Computed values

crystal & space group & functional & result & measured \\
\hline
MgLa$_2$O$_4$ & Cmce & HSE06 hybrid DFT & calculated min. direct gap 4.67 eV & - \\
SnLa$_2$O$_5$ & Pnma & HSE06 hybrid DFT & calculated min. direct gap 4.63 eV & - \\
Li2HgSiTe4 & I-42m & HSE06+D3 & calculated min. direct gap 1.74 eV; calculated E$_g$^SOC 1.45 eV; density 5.54 g/cm3; energy above the convex hull of competing phases 23 meV atom⁻¹ & - \\
AlLaTeO$_6$ & P$\bar{3}$1c & HSE06 hybrid DFT & calculated min. direct gap 5.81 eV & - \\
TaTlS$_3$ & Pnma & HSE06 hybrid DFT & calculated min. direct gap 0.95 eV & optical gap 0.78 eV (at an unstated temperature) \\
Pb$_4$(CO$_3$)Cl$_6$·H$_2$O & P2$_1$/m & HSE06 hybrid DFT & calculated min. direct gap 4.70 eV & - \\
BiInO4 & Cmmm & HSEsol & calculated min. direct gap 1.06 eV; density 8.32 g/cm3; energy above the convex hull of competing phases 36 meV atom⁻¹ & - \\
CdHgMg$_2$S$_4$ & Pc & HSE06 hybrid DFT & calculated min. direct gap 2.82 eV; calculated E$_g$^SOC 2.81 eV & - \\
LuLi$_3$Cl$_6$ & C2 & HSE06 hybrid DFT & calculated min. direct gap 6.91 eV; calculated E$_g$^SOC 6.80 eV & - \\
Ca2AlTiSi2O9F & P1 & HSE06 hybrid DFT & calculated min. direct gap 5.29 eV & - \\
CaBa$_3$P$_2$Br$_2$ & Cm & HSE06 hybrid DFT & calculated min. direct gap 2.06 eV; calculated E$_g$^SOC 2.02 eV & - \\